Calculated properties

Task: estimate the MACE-MPA-0+D3(BJ) (machine-learned potential) result for tetragonal BaSrOSe (P4/mmm).
Answer: shear modulus (VRH average) 29.80 GPa, VRH-averaged elastic modulus E 74.14 GPa, elastic stiffness constant C<sub>11</sub> 95.16 GPa, elastic stiffness constant C<sub>12</sub> 42.14 GPa, elastic stiffness constant C<sub>13</sub> 14.65 GPa and elastic stiffness constant C<sub>33</sub> 102.3 GPa

Task: estimate the MACE-MPA-0 (machine-learned potential) result for cubic NaTl<sub>3</sub> (Pm-3m).
Answer: shear modulus (VRH average) 5.30 GPa, VRH-averaged elastic modulus E 14.65 GPa, elastic stiffness constant C<sub>11</sub> 23.88 GPa, elastic stiffness constant C<sub>12</sub> 19.51 GPa, elastic stiffness constant C<sub>44</sub> 9.45 GPa and ν<sub>H</sub> 0.384

Task: estimate the PET-OMat-S (machine-learned potential) result for BiScN2 (C2/m).
Answer: shear modulus (VRH average) 86.26 GPa, VRH-averaged elastic modulus E 212.6 GPa, ν<sub>H</sub> 0.233, polycrystalline P-wave velocity 5.506 km s⁻¹, S-wave velocity of the polycrystalline material 3.251 km s⁻¹ and θ<sub>D</sub> from elastic constants 441.4 K

Task: estimate the PET-OMat-S (machine-learned potential) result for YAg (Pm-3m).
Answer: shear modulus (VRH average) 27.96 GPa, VRH-averaged elastic modulus E 73.20 GPa, elastic stiffness constant C<sub>11</sub> 96.31 GPa, elastic stiffness constant C<sub>12</sub> 47.71 GPa, elastic stiffness constant C<sub>44</sub> 30.70 GPa and ν<sub>H</sub> 0.309
Experimentally, YAg (Pm-3m) has a C11 of 102.4 GPa (300 K, experiment quoted from Morris et al. 2004), a C12 of 54 GPa (300 K, experiment quoted from Morris et al. 2004) and a C44 of 37.2 GPa (300 K, experiment quoted from Morris et al. 2004).

Q: What does GFN1-xTB (tight binding) give for trigonal InGaAlP<sub>3</sub> (P3m1)?
A: The shear modulus (VRH average) is 31.28 GPa, the VRH-averaged elastic modulus E is 81.74 GPa, the elastic stiffness constant C<sub>11</sub> is 111.7 GPa, the elastic stiffness constant C<sub>12</sub> is 52.18 GPa, the elastic stiffness constant C<sub>13</sub> is 40.11 GPa and the elastic stiffness constant C<sub>33</sub> is 147.3 GPa.

Task: estimate the LDA result for trigonal Si<sub>3</sub>Ge<sub>2</sub>Sn (P3m1).
Answer: shear modulus (VRH average) 53.63 GPa, VRH-averaged elastic modulus E 130.5 GPa, elastic stiffness constant C<sub>11</sub> 154.5 GPa, elastic stiffness constant C<sub>12</sub> 41.10 GPa, elastic stiffness constant C<sub>13</sub> 33.45 GPa and elastic stiffness constant C<sub>33</sub> 167.2 GPa

Task: estimate the PET-MAD-S 1.6 (machine-learned potential) result for monoclinic Sb<sub>4</sub>GaVS<sub>10</sub> (Cm).
Answer: shear modulus (VRH average) 13.71 GPa, VRH-averaged elastic modulus E 34.83 GPa, ν<sub>H</sub> 0.270, polycrystalline P-wave velocity 3.353 km s⁻¹, S-wave velocity of the polycrystalline material 1.881 km s⁻¹ and θ<sub>D</sub> from elastic constants 213.5 K

Task: estimate the PBE result for willemite-II Si3N4 (I-43d).
Answer: shear modulus (VRH average) 149.4 GPa, VRH-averaged elastic modulus E 374.2 GPa and total energy with respect to the P63/m structure 99.52 meV/atom
In the lab, Si3N4 (P63/m) shows a Young's modulus of 317 GPa (ceramic, hot-pressed, MgO additive). In the lab, Si3N4 (phase not stated) shows a shear modulus of 123 GPa (ceramic, hot-pressed).